Simulation summary

crystal	space group	case	observed	functional	remark	calculated bandgap [eV]
AlCuTe2	-	sheet, uniaxial strain εyy = +1.5%, y in-plane and ⊥ shortest lattice vector	-	optB88-vdW	-	0.84
ordered AlAs0.4Sb0.6	No. 119	(001)-plane biaxial strain: +0.5%	-	HSE06 hybrid DFT	-	1.50
BiNaO2	No. 99	-	-	HSE06@PBE	-	2.16
hexagonal BN	-	initial space group P63/mmc	band gap 6.08 eV (hexagonal layered, two-photon excitation spectroscopy)	GW (G0W0@PBE)	-	4.89
In2GeSiO7	Cm	-	-	GGA-PBE	-	2.47
Mo3WS6Se2	No. 187	+2.25% strain applied along the [11-20] axis	-	HSE06@PBE	doubtful: the k-points may have missed a band edge, or a crossing of bands	1.22
Zn5Mg3S7Se	No. 156	(11-20)-plane biaxial strain: +1%	-	PW91	-	1.65
WZ InP	-	-	InP (P63mc): band gap 1.42 eV (nanostructure, 300 K, photoluminescence)	PBE0	-	2.31
PtRu4	No. 164	-	-	LDA (VWN)	-	0.00
MnPSe3	No. 148	under an applied pressure of 4 GPa	MnPSe3 (R-3) at ambient pressure: band gap 2.29 eV (295 K, optical transmission)	HSE06 hybrid DFT	-	1.84
NbTaK6O16	No. 5	(001)-plane biaxial strain: -2%	-	HSE06@PBE	-	5.22
SnC	No. 160	(0001)-plane biaxial strain: +1.5%	-	HSE06 hybrid DFT	-	1.28
ordered Sn0.2Ge0.4Si0.4	No. 8	-	-	HSE06@PBE	-	0.78
AlIn4Y3N8	No. 21	+1.5% strain applied along the [100] axis	-	GGA-PBEsol	-	0.94
BaSnO3	Imma	started as Imma	BaSnO3 (cubic): band gap 2.95 eV (single crystal, indirect, undoped, optical absorption)	GGA-PBEsol	-	0.85
MgTiO3	I4/mcm	on the lattice of MgHfO3	unstrained MgTiO3 (geikielite, R-3): band gap 3.7 eV	GGA-PBE	-	2.01